DFT results

At the optPBE-vdW level, BaSrCa2Ag2 (space group Amm2) (1 + 1 superlattice) shows a near-Fermi-level density of states (DOS, window half-width ≈ 0.4 eV) of 0.941 states/eV per atom. In experiments on BiSbO4 (C2/c), the volume is 12.86 Å³/atom (293 K, diffraction). According to HSE06, BiSbO4 (space group I41/a) has an atomic volume of 13.6 Å^3/atom. According to PBEsol+DMFT, Co$_4$GaGe$_2$Li (space group P4/mmm) ((1,1) superlattice) has a calculated energy band gap of 0.00 eV. At the HSE06 level, InS$_3$Sc$_3$Se$_3$ (space group R3) ((1,1) superlattice) shows an atomic volume of 23.0 Å^3/atom. According to r2SCAN, Mo3W3Si2 (space group R-3) (2 + 2 superlattice) has a theoretical density of 12.65 g cm⁻³, a mean nearest-neighbour distance of 2.512 Å, an a-axis length of 6.927 Å, a lattice constant c of 16.98 Å, a mean Mo–neighbor distance (14 nearest neighbors) of 2.848 Å and a mean W–neighbor distance (14 nearest neighbors) of 2.846 Å. At the PBEsol level, IrPtRh$_6$ (space group P4/nmm) ((2,2) superlattice) shows an atomic volume of 13.7 Å^3/atom. According to r2SCAN, β-Cu$_3$Ti has a near-Fermi-level density of states (DOS, window half-width ≈ 0.4 eV) of 0.558 states/eV per atom. At the MS2 level, CaGeHg (space group P6$_3$/mmc) shows a calculated energy band gap of 0.00 eV.